With LAK, we obtain for Ag2In2SeS3 (space group Pm) (remark: doubtful: it includes the strain energy of another functional's geometry) an enthalpy of mixing ΔH_mix from the Pmn21 end members AgInS₂ and AgInSe₂ of -0.155 meV atom⁻¹.
Calculations on polar orthorhombic HfO₂ (space group Pca2₁) ((001)-plane biaxial strain: -1%) with rMGGAC yield a theoretical E_gap of 5.04 eV. When unstrained HfO2 (phase not stated) is measured, the band gap is 5.68 eV.
Calculations on Mg5TeSe4 (space group Immm) with r²SCANh+SOC yield a theoretical smallest valence-to-conduction band gap at the same k-point of 1.975 eV.
With PET-OMat-S (machine-learned potential), we obtain for NbW2VC4 (space group Cmm2) a V/N of 10.5 Å³/atom.
With PET-OMat-S (machine-learned potential), we obtain for Ga₃InAs₃N (space group Pm) (remark: without LO-TO splitting) a highest-frequency Γ mode without LO–TO splitting of 519 cm^-1.
With PET-OMat-S (machine-learned potential), we obtain for TaNaO₃ (space group R3̄) a V/N of 13.4 Å³/atom. In experiments on TaNaO3 (Pnma), the volume is 12.54 Å³/atom (diffraction).
Calculations on ScIn2AlN4 (space group R-3m) (at 4 GPa) with DFT-PBEsol yield a lowest Γ-point phonon frequency excluding acoustic modes (imaginary reported as negative) of 97.49 cm^-1, an orientation-averaged phonon thermal conductivity at 300 K of 8.722 W/(m K), a lattice thermal conductivity perpendicular to the c axis at 300 K of 9.524 W/(m K), a phonon thermal conductivity along the c-axis at 300 K of 7.118 W/(m K) and a directionally averaged lattice thermal conductivity at 300 K without isotope scattering of 8.729 W/(m K).
With r²SCAN+D3(BJ)-ATM, we obtain for RbCdInCl6 (space group P312) a formation energy from the elements of -1.65 eV atom⁻¹.